Calculated properties

formula & space group & system & functional & remark & result & experiment \\
\hline
triclinic Mg₂CuInSe₄ & P1 & P1 ordering, 50% unlike pairs & r2SCAN meta-GGA & - & average volume per atom 25 Å^3/atom & - \\
tetragonal CaCu₆Ga₂ & P4/mmm & - & r2SCAN meta-GGA & - & average volume per atom 15 Å^3/atom & - \\
monoclinic Sr₄GeSeBr₂ & P2/m & - & TASK & doubtful & directional harmonic mean hole mass ⟨1/mh*⟩⁻¹ 0.674 mₑ & - \\
tetragonal Ga₂Se₂Te & I4₁md & under biaxial strain of -0.5% in the (100) plane & HSE06 hybrid DFT & - & average volume per atom 29 Å^3/atom & unstrained Ga2Se2Te (I41md): volume = 28.26 Å³/atom (diffraction) \\
rhombohedral AgRbSn₂O₃ & R3̄m & - & r2SCAN meta-GGA & - & average volume per atom 20 Å^3/atom & - \\
Fe4Co3Pt & I4/mmm & - & BEEF-vdW & - & net magnetization 2.0 μB/atom & - \\
Mg2Pd5P2 & P4/mmm & - & GGA-PBEsol & - & elastic stiffness c33 218.7 GPa; elastic stiffness c44 61.34 GPa; Voigt-Reuss-Hill Poisson ratio ν_VRH 0.340; aggregate compressional wave velocity VP 5.251 km/s; speed of sound (shear waves, polycrystal) 2.587 km/s; Debye temperature derived from elastic moduli 350.2 K & - \\
UPS & I4/mmm & - & HSE06 hybrid DFT & - & average DOS within approximately ±0.2 eV of the Fermi level 0.297 states/eV per atom; near-EF spin polarization 20.05 %; highest spin moment of any atom 1.833 μ_B & UPS (ZrSiS type, P4/nmm): ordered moment = 1.6 μB (for U) \\
trigonal WSnSSe₂Te & P3m1 & - & HSE06 hybrid DFT & - & calculated bandgap energy 0.0 eV & - \\
trigonal Ag₂InGaO₄ & P3̄1m & - & MACE-MPA-0 (machine-learned potential) & - & average volume per atom 14 Å^3/atom & - \\
monoclinic Ga₄TeSe₃ & Cm & - & r2SCAN+D3(BJ) & - & me* 0.18 mₑ & - \\
trigonal NbWS₂Se₂ & P3̄m1 & - & r2SCAN+D3(BJ)+SOC & - & average DOS within approximately ±0.4 eV of the Fermi level 0.368 states/eV per atom & - \\
tetragonal Ir₃Co₄Rh & P4mm & - & MACE-MPA-0 (machine-learned potential) & - & formation energy from the elements 0.1 eV/atom & - \\
KAu2AsO4 & I222 & - & GGA-PBEsol & - & formation energy from the elements -0.8 eV/atom & - \\
hexagonal N & P6₃/mmc & under 1 GPa & HSE06+D3 & - & me* 1.40 mₑ & - \\
BiAlB2O6 & C2 & +2.25% shear strain between [100] and [010] & DFT-LDA & - & me* 0.84 mₑ & - \\
trigonal Nb₃VS₆Se₂ & P3m1 & - & rVV10 & - & average DOS within approximately ±0.4 eV of the Fermi level 0.625 states/eV per atom; highest spin moment of any atom 0.899 μ_B & - \\
tetragonal MnCo₅Ga₂ & I4/mmm & under biaxial strain of +2% in the (110) plane & GGA-PBEsol & - & average volume per atom 12 Å^3/atom & - \\
B2 CoGa & Pm-3m & - & r2SCAN meta-GGA & - & average volume per atom 12 Å^3/atom & volume = 11.92 Å³/atom (diffraction) \\
trigonal Y₃PSb₂ & P3̄m1 & under biaxial strain of -0.75% in the (0001) plane & r2SCAN meta-GGA & - & strain component in the direction normal to (0001) 0.606 % & - \\
monoclinic K₄NiO₄ & C2/m & at the lattice parameters of Rb₄NiO₄ & r2SCAN meta-GGA & - & net magnetization 0.2 μB/atom & - \\
BaSr4O5 & C2/m & - & GGA-PBEsol & - & directional harmonic mean hole mass ⟨1/mh*⟩⁻¹ 1.386 mₑ & - \\
monoclinic MgCdMo₂O₈ & P2 & - & GGA-PBEsol & - & calculated bandgap energy 2.4 eV & - \\
TiNiAgAl & F-43m & - & HSE12 & - & calculated bandgap energy 0.0 eV & - \\